Computed values

crystal & symmetry & case & measured & functional & remark & result \\
\hline
Tl2InSbS4 & P-42c & - & - & r²SCAN & - & computed band gap 1.28 eV \\
Si2CGe & P3m1 & under biaxial strain of +2% in the (0001) plane & - & PBEsol & - & computed band gap 0.00 eV \\
Cd4SSeTe2 & Pm & - & - & LDA & doubtful: it includes the strain energy of another functional's geometry & energy of formation -0.34 eV/atom \\
ordered Si0.5Ge0.5 & R-3m & [0001] axis strained by +1.5%, remaining dimensions unchanged & - & HSE06@PBE & - & computed smallest direct gap 1.648 eV \\
TiPdZn2 & P4/mmm & under biaxial strain of -0.8% in the (100) plane & - & PBE & - & density of states within about 0.2 eV of the Fermi level 0.794 states/eV per atom; mean Fermi velocity 3.453 10⁵ m/s \\
bismuth antimonate & Cmmm & - & - & HSE06@PBE & - & computed band gap 1.81 eV \\
HfZrS4 & P-3m1 & +1.5% biaxial strain in the (0001) plane & - & PBE+D3(BJ) & - & computed band gap 0.79 eV \\
rhombohedral LaAlO3 & R-3c & +1.6% uniaxial strain along [1-100] & unstrained LaAlO3 (R-3c): volume 10.85 Å³/atom (diffraction) & MACE-MPA-0 (machine-learned potential) & - & volume 11.3 Å³/atom \\
Ga4As2N3Sb3 & Cm & - & - & r²SCAN & - & volume 20.4 Å³/atom \\
WMoP3Bi & Cm & - & - & LDA & - & density of states within about 0.2 eV of the Fermi level 0.206 states/eV per atom \\
SnSi5C6 & C2 & under biaxial strain of +0.8% in the (100) plane & - & SevenNet-0 (machine-learned potential) & - & energy relative to the unstrained cell 1.933 meV/atom; mean in-plane stress, positive in tension 3.396 GPa \\
In3Na5O4 & Pmm2 & - & - & PBEsol & - & density of states within about 0.4 eV of the Fermi level 0.133 states/eV per atom \\
wurtzite magnesium telluride & - & biaxially strained by +1.5% in the (0001) plane, cell otherwise fixed & unstrained MgTe (β, wurtzite, P63mc): band gap 3.49 eV (direct) & HSE06@PBE & - & computed band gap 2.95 eV \\
SnGeSeS3 & P1 & -1% [001] uniaxial strain & - & PBE & doubtful & hole mass (harmonic mean over directions) 0.825 m_e \\
Ag9In2Sn & P2/m & - & - & r²SCAN & - & energy of formation -0.01 eV/atom \\
Cs2AgCrCl6 & P-3m1 & [11-20] axis strained by +2%, remaining dimensions unchanged & - & LDA & - & largest spin moment on one atom 3.056 μB; energy relative to the unstrained cell 1.233 meV/atom; uniaxial stress, positive in tension 0.732 GPa \\